DFT results

Crystal, Symmetry, System, observed, Method, Remark, Highest Γ-point phonon frequency [cm^-1]
Mg2ScNbO6, "Fm-3m, cubic", -, -, MACE-MPA-0 (machine-learned potential), without LO-TO splitting, 879
TiVCSi, P-3m1, -, -, GGA-PBEsol, without LO-TO splitting, 684
ordered Mg0.75Cd0.25O, "Pmm2, orthorhombic", -, -, r2SCAN meta-GGA, without LO-TO splitting, 620
ZrMo5, "P4/mmm, tetragonal", -, -, r2SCAN meta-GGA, without LO-TO splitting, 268
Rb2NaZnF6, "Fm-3m, cubic", at the lattice parameters of K2NaZnF6, -, r2SCAN meta-GGA, without LO-TO splitting, 485
BaO3, "Aea2, orthorhombic", pressure: 10 GPa, -, PBE0+SOC, without LO-TO splitting, 1007
BaSrSn2S4, "P2/m, monoclinic", -, -, r2SCAN meta-GGA, without LO-TO splitting, 243
Ti2CoH2, I4/mmm, -, -, GGA-PBEsol, without LO-TO splitting, 1287
ordered In0.25Ga0.75N, "R3m, rhombohedral", -, -, r2SCAN meta-GGA, without LO-TO splitting, 729
alpha-Sn, Fd-3m, -0.5% biaxial strain in the (110) plane, "Sn (diamond cubic (alpha-Sn), Fd-3m): highest zone-centre phonon = 198 cm⁻¹ (film, 300 K, Raman spectroscopy)", GGA-PBEsol, without LO-TO splitting, 185
AsGa3N4, "R3m, rhombohedral", -, -, GFN1-xTB (tight binding), without LO-TO splitting, 535
TiTa3Si2, "Fmm2, orthorhombic", under biaxial strain of +1.5% in the (001) plane, -, HSE06 hybrid DFT, without LO-TO splitting, 420
A15 V3Pt, Pm-3n, -, -, HSE06 hybrid DFT, without LO-TO splitting, 278
Hf2TiRh, "P4/mmm, tetragonal", -, -, PET-OMat-S (machine-learned potential), without LO-TO splitting, 226
CdLu3N, Pm-3m, -, -, HSE06 hybrid DFT, without LO-TO splitting, 372
Pt2CuAl, "Fm-3m, cubic", -, -, EAM (force field), without LO-TO splitting, 249